First-principles data

Compound	Symmetry	Case	Functional	Remark	Result	expt.
Au2SnBi	-	(001)-oriented film, thickness ≈ 8 Å, indexed as {10-10} in the underlying hexagonal cell, In substituted for the outermost Bi	TASK	-	density of states within about 0.2 eV of the Fermi level 0.415 states/eV per atom	-
UGeTe	I4/mmm, No. 139	-	DFT-r2SCAN	-	density of states within about 0.2 eV of the Fermi level 1.111 states/eV per atom; spin polarisation near the Fermi level 79.29 %; largest spin moment on one atom 2.120 μB	ordered moment 1.5 μB (for U, 4 K, neutron powder diffraction)
Sc5As4S(110) surface	I4/m, No. 87	slab thickness = 12.0 Å	DFT-PBEsol	-	density of states within about 0.2 eV of the Fermi level 0.216 states/eV per atom	-
Y3Pd2Ga3Ge	P-62m	(10-10) surface, 19.1 Å film	DFT-r2SCAN	-	density of states within about 0.2 eV of the Fermi level 0.415 states/eV per atom	-
BaPd2Au	R-3m, No. 166	-	SCAN+rVV10	-	density of states within about 0.2 eV of the Fermi level 0.352 states/eV per atom; mean Fermi velocity 8.080 10⁵ m/s	-
Sc2MnRh3	Cmmm, No. 65	-	DFT-HSE06	-	density of states within about 0.2 eV of the Fermi level 0.245 states/eV per atom; spin polarisation near the Fermi level -2.52 %; largest spin moment on one atom 4.283 μB	-
SrLa4Te5(100) surface	I4/mmm, No. 139	slab thickness = 6.8 Å	HSEsol	-	density of states within about 0.2 eV of the Fermi level 0.423 states/eV per atom	-
Ti3Te4	-	(110) film, about 7 Å thick, with S for the outermost Te	DFT-PBEsol	-	density of states within about 0.2 eV of the Fermi level 0.902 states/eV per atom; spin polarisation near the Fermi level 9.60 %; largest spin moment on one atom 0.312 μB	-
MgRh4Zn3	R-3m	(11-20) surface, 6.4 Å film	DFT-r2SCAN	-	density of states within about 0.2 eV of the Fermi level 0.764 states/eV per atom	-
Ta4N5(100) surface	I4/m, No. 87	slab thickness = 6.8 Å	DFT-HSE06	-	density of states within about 0.2 eV of the Fermi level 0.195 states/eV per atom	-
Ca4Sn2N	-	(001) film, about 7 Å thick (on the ordered crystal's own axes), with Mg for the outermost Ca	MS-PBEl	-	density of states within about 0.2 eV of the Fermi level 0.315 states/eV per atom	-
RhPdZnAl(110) surface	P4mm, No. 99	slab thickness = 8.5 Å	HSE12s	-	density of states within about 0.2 eV of the Fermi level 0.284 states/eV per atom	-
Ni5Si	Cmmm, No. 65	-	DFT-r2SCAN	-	density of states within about 0.2 eV of the Fermi level 0.790 states/eV per atom; spin polarisation near the Fermi level -51.30 %; largest spin moment on one atom 0.439 μB	-
Mg4Ag5Sn(110) surface	P4/mmm, No. 123	slab thickness = 7.2 Å	MVS	-	density of states within about 0.2 eV of the Fermi level 0.382 states/eV per atom	-
Ir2B3(10-10) surface	P63/mmc, No. 194	slab thickness = 10.7 Å	HSE12	-	density of states within about 0.2 eV of the Fermi level 0.156 states/eV per atom	-
MnFe2PdNi2	-	(110)-oriented film, thickness ≈ 7 Å, Pt substituted for the outermost Mn	mBEEF	-	density of states within about 0.2 eV of the Fermi level 0.710 states/eV per atom; spin polarisation near the Fermi level -57.02 %; largest spin moment on one atom 3.946 μB	-
Ta3In	-	(110)-oriented film, thickness ≈ 7 Å, Pb substituted for the outermost In	DFT (LDA)	-	density of states within about 0.2 eV of the Fermi level 0.873 states/eV per atom	-
SrFeN2(110) surface	P21/c, No. 14	slab thickness = 8.8 Å	r²SCAN+rVV10	-	density of states within about 0.2 eV of the Fermi level 0.519 states/eV per atom	-
LaScIn(001) surface	P4/nmm, No. 129	slab thickness = 7.8 Å	PBEsol+SOC	doubtful	density of states within about 0.2 eV of the Fermi level 1.394 states/eV per atom	-
Zr2AlSi2	Immm, No. 71	-	BEEF-vdW	-	density of states within about 0.2 eV of the Fermi level 0.443 states/eV per atom	-
V2Mo13(100) surface	P-1, No. 2	slab thickness = 10.2 Å	DFT-HSE06	-	density of states within about 0.2 eV of the Fermi level 0.494 states/eV per atom	-
ErNiC2	Amm2, No. 38	-	optB86b-vdW+U	-	density of states within about 0.2 eV of the Fermi level 0.315 states/eV per atom; mean Fermi velocity 3.498 10⁵ m/s; spin polarisation near the Fermi level 0.28 %; largest spin moment on one atom 2.975 μB	-
BaLaAu4	P6/mmm, No. 191	-	DFT-HSE06	-	density of states within about 0.2 eV of the Fermi level 0.516 states/eV per atom	-
Ag8Cu(0001) surface	P-31m, No. 162	slab thickness = 13.9 Å	DFT (LDA)	-	density of states within about 0.2 eV of the Fermi level 0.316 states/eV per atom	-